Simulation summary

Within AM05, Ag2CuAuPd2Sn2 in Pm (1 + 1 superlattice) (remark: doubtful: it relaxed to a cell whose proportions differ from the given one's by over 8%) is found to have a cell volume per atom of 16.8 Å³ per atom.
InAlN2 (indium aluminum nitride) in No. 122 was studied in DFT (PBE), where its cell volume per atom equals 13.0 Å³ per atom.
Within DFT (PBEsol), LiCuClBr in No. 6 ((2,2) superlattice) is found to have a cell volume per atom of 21.0 Å³ per atom.
RbAgY2F8 (rubidium silver yttrium fluoride) in No. 10 ((1,1) superlattice) was studied in DFT (LDA), where its cell volume per atom equals 14.7 Å³ per atom.
In2PAs in No. 115 was studied in BLYP, where its cell volume per atom equals 29.7 Å³ per atom.
Within PET-OMAD-S (machine-learned potential), Zn2Cd2S2TeSe in No. 113 ((2,2) superlattice) is found to have a cell volume per atom of 24.8 Å³ per atom.
PtNiSi2 (platinum nickel silicide) in No. 26 was studied in DFT (PBE), where its cell volume per atom equals 13.8 Å³ per atom.
Within PET-OMat-S (machine-learned potential), Li4GaBSb2 in No. 166 ((2,2) superlattice) is found to have a cell volume per atom of 17.2 Å³ per atom.
BaSrMg4Bi4 intermetallic in No. 164 ((1,1) superlattice) was studied in MACE-MPA-0 (machine-learned potential), where its cell volume per atom equals 33.6 Å³ per atom.
cubic SrZrO3 was studied in MACE-MPA-0 (machine-learned potential), where its cell volume per atom equals 14.8 Å³ per atom. When SrZrO3 (Pnma) is measured, the volume is 13.79 Å³/atom (diffraction).
Within DFT (PBEsol), CsAuTe (cesium gold telluride) in No. 51 is found to have a cell volume per atom of 38.5 Å³ per atom. Measurements on it find a volume of 39.55 Å³/atom (diffraction).
SiGe in No. 119 ((3,3) superlattice) was studied in PET-OMat-S (machine-learned potential), where its cell volume per atom equals 22.0 Å³ per atom.
Within DFT (PBEsol), Hf2CN in No. 166 is found to have a cell volume per atom of 11.8 Å³ per atom.
WMoS4 (tungsten molybdenum sulfide) in No. 187 was studied in PET-OMat-S+D3(BJ) (machine-learned potential), where its cell volume per atom equals 17.6 Å³ per atom.
Within DFT (PBEsol), YNbO4 in P2/c is found to have a cell volume per atom of 12.0 Å³ per atom. Experimentally, YNbO4 (C2/c) has a volume of 12.36 Å³/atom (diffraction).
Fe2Sb2PS in Pm was studied in PET-OMat-S (machine-learned potential), where its cell volume per atom equals 16.9 Å³ per atom.